At the DFT-HSE06 level, cubic ordered Zn₀.₂₅Hg₀.₇₅S (P4̄3m) shows a theoretical band gap of 1.03 eV.
At the DFT-HSE06 level, rhombohedral Cu₂NiSn (R3m) (P = 10 GPa) shows a theoretical band gap of 0.00 eV.
According to CAM-B3LYP, triclinic Mg₂Zn₃S₂O₃ (P1) has a theoretical band gap of 5.85 eV.
According to HSE12s, tetragonal Mn₅Ir₄ (I4/mmm) (remark: not the ground state) has a theoretical band gap of 0.00 eV.
According to ωB97X, scheelite-type calcium molybdate (I4₁/a) (+2.25% [110]/[001] shear strain) has a theoretical band gap of 10.21 eV. Measurements on unstrained CaMoO4 (tetragonal scheelite, I41/a) find a band gap of 3.79 eV (powder, UV-vis diffuse reflectance).
According to DFT-HSE06, rhombohedral KHfTe₂ (R3m) has a theoretical band gap of 0.00 eV.
At the DFT-r2SCAN level, orthorhombic Al₈SiCN₄S₂ (Amm2) (-1.5% uniaxial strain parallel to [100]) shows a theoretical band gap of 0.00 eV.
According to DFT (LDA), hexagonal Ba₅Ga₅Sn (P6̄m2) ((0001) in-plane biaxial strain of +2.4%, no out-of-plane cell relaxation) has a theoretical band gap of 0.00 eV.